Computed values

vdW-DF2 run on Ag₃Al₄ (R-3m) (remark: doubtful: the k-mesh, or the interpolation on it, may be too coarse) finished: DOS within ~0.2 eV of E_F = 0.334 states/eV per atom
hybrid DFT (HSE06) run on MgScIr₄ (F-43m), uniaxial strain ∥ [111]: -1% finished: DOS within ~0.2 eV of E_F = 0.637 states/eV per atom, ΔE vs. the undeformed cell = 1.640 meV/atom, uniaxial stress σ (positive in tension) = -3.169 GPa
DFT (LDA) run on SrMg₂Ni (Cmcm) (remark: doubtful: the k-mesh, or the interpolation on it, may be too coarse) finished: DOS within ~0.2 eV of E_F = 0.675 states/eV per atom
DFT-PBEsol run on Mg₃Y₃RhAgZn (P-6) (remark: doubtful) finished: DOS within ~0.2 eV of E_F = 0.801 states/eV per atom
DFT (r2SCAN) run on V₅Mn₄Cu (P4/mmm), 6 GPa finished: DOS within ~0.2 eV of E_F = 0.504 states/eV per atom
DFT-PBEsol run on Mn₂FePtNi₂ (P3m1) finished: DOS within ~0.2 eV of E_F = 1.184 states/eV per atom, electron spin polarization in an energy window around E_F = -9.72 %, largest local spin magnetic moment μ_spin = 3.290 μ_B
MN15-L run on FePd2Ni (P2/m), at 8 GPa finished: DOS within ~0.2 eV of E_F = 0.752 states/eV per atom, ⟨v_F⟩ = 3.785 10⁵ m/s, electron spin polarization in an energy window around E_F = -68.00 %, largest local spin magnetic moment μ_spin = 3.398 μ_B
vdW-DF run on LiZrNiIn (P4/nmm) finished: DOS within ~0.2 eV of E_F = 0.475 states/eV per atom
BLYP run on LiHf₂Cl₆ (P-31m) finished: DOS within ~0.2 eV of E_F = 0.910 states/eV per atom
DFT (LDA) run on PdAg₃ (P6₃/mmc) finished: DOS within ~0.2 eV of E_F = 0.302 states/eV per atom
rMS-RPBEl run on ScPtAuCu (Pmmm), in the unit cell of ScPtNiCu finished: DOS within ~0.2 eV of E_F = 0.557 states/eV per atom, ⟨v_F⟩ = 3.971 10⁵ m/s
rev-vdW-DF2 run on Re₃S₃Se₂Te (P3m1) finished: DOS within ~0.2 eV of E_F = 0.841 states/eV per atom, electron spin polarization in an energy window around E_F = 8.89 %, largest local spin magnetic moment μ_spin = 0.473 μ_B
DFT-PBEsol run on FeSe (P6₃/mmc) finished: DOS within ~0.2 eV of E_F = 1.065 states/eV per atom, ⟨v_F⟩ = 2.733 10⁵ m/s, electron spin polarization in an energy window around E_F = -37.40 %, largest local spin magnetic moment μ_spin = 1.814 μ_B
revTPSS run on Nb₂C (Pnnm) finished: DOS within ~0.2 eV of E_F = 0.436 states/eV per atom
DFT (LDA) run on L12 Mn₃Ge finished: DOS within ~0.2 eV of E_F = 1.127 states/eV per atom, ⟨v_F⟩ = 1.998 10⁵ m/s, electron spin polarization in an energy window around E_F = 65.17 %, largest local spin magnetic moment μ_spin = 1.510 μ_B; vs experiment: ordered moment 0.87 μB (powder, for Mn, saturation magnetisation per Mn)
optPBE-vdW run on FeCu₂Au (R-3m), in the unit cell of FePd₂Au finished: DOS within ~0.2 eV of E_F = 0.715 states/eV per atom, ⟨v_F⟩ = 4.137 10⁵ m/s, electron spin polarization in an energy window around E_F = -54.37 %, largest local spin magnetic moment μ_spin = 2.864 μ_B